First-principles data

Task: estimate the r²SCAN result for B2 RuGa (Pm-3m).
Answer: unit cell dimension a 3.001 Å, density 10.50 g/cc, nearest-neighbor distance averaged over all atoms 2.599 Å and average distance d_avg from Ru to the 8 nearest atoms 2.599 Å
In the lab, it shows a = 3.01 Å (CsCl type).

Q: What does vdW-DF3-opt1 give for CdI2-type hafnium diselenide (-0.8% [1-100] uniaxial strain)?
A: The calculated lowest direct bandgap is 1.359 eV.
Measurements on unstrained HfSe2 (1T, P-3m1) find a smallest direct gap of 2.02 eV (reflectivity).

Q: What does LDA give for NiO (nickel oxide) (R-3m, #166) (-3% [1-100] uniaxial strain)?
A: The maximum zone-centre phonon frequency ω_max of the modelled cell is 436.8 1/cm, the highest spin magnetic moment among all atomic sites is 1.190 μ_B, the E(ε) − E(0) is 4.043 meV atom⁻¹ and the uniaxial stress σ (positive in tension) is -4.925 GPa.
When unstrained NiO (rhombohedral, R-3m) is measured, the ordered moment is 2 μB (for Ni, neutron diffraction).

Q: What does PBEsol give for intermetallic RuRh3Pt4 (P4/mmm, #123)?
A: The density of states within about 0.2 eV of the Fermi energy is 1.262 states/eV per atom.

Task: estimate the PBEsol result for GeTe2 (Pbcn).
Answer: ΔEf 0.04 eV atom⁻¹

Task: estimate the mBJ result for GaAl3N3P (Amm2, #38) (-1.5% [010] uniaxial strain).
Answer: calculated energy band gap 0.45 eV

Task: estimate the rigid-ion Morse (force field) result for tetragonal zirconia (-1% [001] uniaxial strain) (remark: doubtful).
Answer: E(ε) − E(0) 2.225 meV atom⁻¹ and uniaxial stress σ (positive in tension) -6.511 GPa

Q: What does PBEsol give for GaBP2 (P3m1, #156) (+2.4% biaxial strain parallel to (10-10), zero out-of-plane strain)?
A: The E(ε) − E(0) is 15.47 meV atom⁻¹ and the mean in-plane normal stress in the tension-positive convention is 6.516 GPa.

Q: What does PET-MAD-S 1.6 (machine-learned potential) give for intermetallic Nb5In (P4/mmm, #123)?
A: The Hill-averaged shear modulus GH is 29.78 GPa, the E_VRH is 82.91 GPa, the second-order elastic constant C11 is 178.7 GPa, the second-order elastic constant C12 is 104.1 GPa, the second-order elastic constant C13 is 104.6 GPa and the second-order elastic constant C33 is 167.5 GPa.

Q: What does PET-OMAD-S (machine-learned potential) give for lithium hafnium nitride (LiHf2N3) (P-3m1, #164)?
A: The V/N is 11.3 Å³ per atom.

Task: estimate the r²SCAN+rVV10 result for magnesium beryllium fluoride (MgBe2F6) (P-31m, #162) (remark: doubtful).
Answer: harmonic average of the effective mass of holes over crystal directions 6.826 m₀

Task: estimate the HSEsol result for intermetallic Pt4ZnCuAl2 (Cmmm, #65).
Answer: density of states within about 0.2 eV of the Fermi energy 0.177 states/eV per atom, Hill-averaged shear modulus GH 91.23 GPa, E_VRH 240.6 GPa, ν (Hill average) 0.319, isotropic aggregate VP 4.844 km/s and vt (polycrystal) 2.498 km/s

Q: What does LDA give for intermetallic W2PtAg (Amm2, #38) (remark: doubtful: it includes the strain energy of another functional's geometry)?
A: The ΔEf is 0.30 eV atom⁻¹.

Q: What does PET-OMAD-S (machine-learned potential) give for zirconium copper boride (Zr2CuB2) (Cmmm, #65)?
A: The minimum optical phonon frequency ω_min at the Γ point (imaginary modes negative) is 129.4 1/cm.

Q: What does MACE-MPA-0 (machine-learned potential) give for magnesium zinc cadmium sulfide (MgZn5CdS7) (Cm, #8)?
A: The minimum optical phonon frequency ω_min at the Γ point (imaginary modes negative) is 41.43 1/cm.

Task: estimate the rVV10 result for InGa2TeSe2 (P3m1, #156) (under biaxial strain of +1.2% in the (0001) plane).
Answer: minimum optical phonon frequency ω_min at the Γ point (imaginary modes negative) 15.99 1/cm

Q: What does HISS give for W3Cr (Cmmm)?
A: The minimum optical phonon frequency ω_min at the Γ point (imaginary modes negative) is 107.8 1/cm.

Q: What does PBEsol give for indium aluminum selenide (InAlSe3) (Cc, #9)?
A: The harmonic average of the effective mass of holes over crystal directions is 0.344 m₀, the Hill-averaged shear modulus GH is 16.20 GPa, the E_VRH is 40.87 GPa, the maximum zone-centre phonon frequency ω_max of the modelled cell is 388.7 1/cm, the ν (Hill average) is 0.261 and the isotropic aggregate VP is 3.251 km/s.

Q: What does PET-MAD-S 1.6 (machine-learned potential) give for Pb3SnS2Se2 (Cmmm, #65) (under 4 GPa) (remark: without LO-TO splitting)?
A: The highest Γ-point phonon frequency is 235 1/cm.

Task: estimate the r²SCAN result for BeCd4SeTe4 (Imm2, #44).
Answer: ΔEf -0.54 eV atom⁻¹

Task: estimate the HSE06 result for In3Al2P4Sb (R3m).
Answer: calculated lowest direct bandgap 0.257 eV

Q: What does MACE-MPA-0 (machine-learned potential) give for CdTiO3 (cadmium titanate) (R3c, #161)?
A: The V/N is 11.8 Å³ per atom.
Experimentally, CdTiO3 (Pna21) has a volume of 11.03 Å³/atom (diffraction).

Task: estimate the PBEsol result for Ag2Si (R-3m) (on the lattice of Li2Si).
Answer: density of states within about 0.2 eV of the Fermi energy 0.246 states/eV per atom, intraband plasma frequency ωp (isotropic average) 5.803 eV, intraband plasma frequency ωp (E ∥ ab) 6.306 eV, unscreened plasma frequency along c 4.636 eV, (ρλ)_avg over directions 14.29 10⁻¹⁶ Ω m² and basal-plane ρλ 12.20 10⁻¹⁶ Ω m²

Task: estimate the r²SCAN result for intermetallic Ca2AuAg (Fm-3m, #225).
Answer: density of states within about 0.2 eV of the Fermi energy 0.689 states/eV per atom, Fermi velocity averaged over the Fermi surface 6.544 10⁵ m/s, intraband plasma frequency ωp (isotropic average) 6.318 eV and (ρλ)_avg over directions 9.554 10⁻¹⁶ Ω m²

Task: estimate the PBEsol result for barium indium oxide (Ba3InO) (Pm-3m, #221) (under biaxial strain of +2% in the (001) plane).
Answer: calculated energy band gap 0.00 eV

Q: What does PET-OMat-S (machine-learned potential) give for B6AsP3Sb2 (P1)?
A: The isotropic aggregate VP is 7.666 km/s, the vt (polycrystal) is 4.862 km/s and the θD^el is 659.5 K.

Q: What does r²SCAN give for wurtsalt ZnZrN2 (P3m1, #156)?
A: The unit cell dimension a is 3.281 Å, the c is 5.283 Å, the density is 6.225 g/cc, the nearest-neighbor distance averaged over all atoms is 2.038 Å, the min. N–1NN distance is 1.939 Å and the d_max from N to its first coordination shell is 2.333 Å.

Task: estimate the GFN1-xTB (tight binding) result for Al4PAs2Sb (I-4, #82).
Answer: bulk modulus K 70 GPa

Task: estimate the PET-OMAD-S (machine-learned potential) result for WNbGeSi3 (P4/mmm).
Answer: minimum optical phonon frequency ω_min at the Γ point (imaginary modes negative) 77.30 1/cm

Task: estimate the SevenNet-l3i5 (machine-learned potential) result for VRh (Cmmm) (+1.6% uniaxial strain along [001]).
Answer: V/N 13.8 Å³ per atom
Experimentally, unstrained VRh (P4/mmm) has a volume of 13.58 Å³/atom (diffraction).

Q: What does MACE-MPA-0 (machine-learned potential) give for Li3GaP2O8 (C2/m, #12)?
A: The minimum optical phonon frequency ω_min at the Γ point (imaginary modes negative) is 142.5 1/cm.

Task: estimate the r²SCAN+D3(BJ)-ATM result for CdZn2SSe2 (Cm, #8).
Answer: harmonic average of the effective mass of holes over crystal directions 0.328 m₀